Calculated properties

formula, symmetry, theory, remark, formation energy [eV per atom], observed
trigonal TaW2, P-3m1, PET-OMat-S (machine-learned potential), -, -0.08, -
cubic Al4AsP3, P-43m, PET-OMAD-S (machine-learned potential), -, -0.53, -
rhombohedral copper scandium oxide, -, PBEsol, -, -2.43, -
cubic Ca3AsCl3, Pm-3m, PET-MAD-S 1.6 (machine-learned potential), -, -2.32, -
RhPtIr2, P4/mmm, PBEsol, -, 0.26, -
rhombohedral ZrTiN2, R3m, PBEsol, -, -1.50, -
Au4BiPb, F-43m, r2SCAN, -, -0.03, -
orthorhombic InGaAlP3, Imm2, PBEsol, -, -0.37, -
cristobalite-type boron arsenate, -, MACE-MPA-0 (machine-learned potential), -, -1.84, -
MgAgAs-type ScAuSn, -, PBEsol, -, -0.83, -
Ti4Al2CN, P-3m1, PBE, -, -0.98, -
LaSc3As4, Pm-3m, PET-OMAD-S (machine-learned potential), -, -1.28, -
hexagonal W2TaC3, P-6m2, r2SCAN, -, -0.26, -
cubic NiMo, Pm-3m, SevenNet-0 (machine-learned potential), -, 0.05, -
TaAlRu2, P4/mmm, PBE, -, -0.66, -
LiBSnO4, I-4, PBEsol, -, -2.07, -
L12 LaPd3, Pm-3m, r2SCAN, -, -0.83, -
tetragonal Ti2Pt2GeSi, P-4m2, SCAN, doubtful: it includes the strain energy of another functional's geometry, -1.21, -
tetragonal GaAl2BN4, I-42m, PBEsol, -, -1.10, -
ZnCS3, R-3c, RPBE, -, 0.01, -
tetragonal HfZr3N4, P4/mmm, r2SCAN, -, -1.92, -
ZrTi2N3, I4/mmm, PBE, doubtful: it includes the strain energy of another functional's geometry, -1.73, -
tetragonal calcium disilicide (CaSi2), I4/mmm, rev-vdW-DF2, -, 0.01, CaSi2 (R-3m): formation enthalpy -151 kJ/mol
trigonal TiNbC, P3m1, PBE, -, -0.58, -
trigonal BaGa2H2, P-3m1, LAK, doubtful: it includes the strain energy of another functional's geometry, -0.52, -
H-phase Ti2AlN, -, r2SCAN, -, -1.30, -
Hf3TiN4, P-6m2, PET-OMAD-S (machine-learned potential), -, -1.87, -
A15 V3Sn, Pm-3n, r2SCAN, -, -0.11, "formation enthalpy -0.173 eV/atom (cubic, 298 K)"
PtCu3, P-6m2, r2SCAN, -, -0.06, "PtCu3 (Pm-3m): formation enthalpy -43.19 kJ/mol (powder, direct synthesis calorimetry)"
tetragonal TiCuAl2, P4/mmm, PET-MAD-S 1.6 (machine-learned potential), -, -0.36, -
AlPSe4, I-4, SCAN, -, -0.46, -
orthorhombic Ta3TiC4, Cmmm, PBE, -, -0.75, -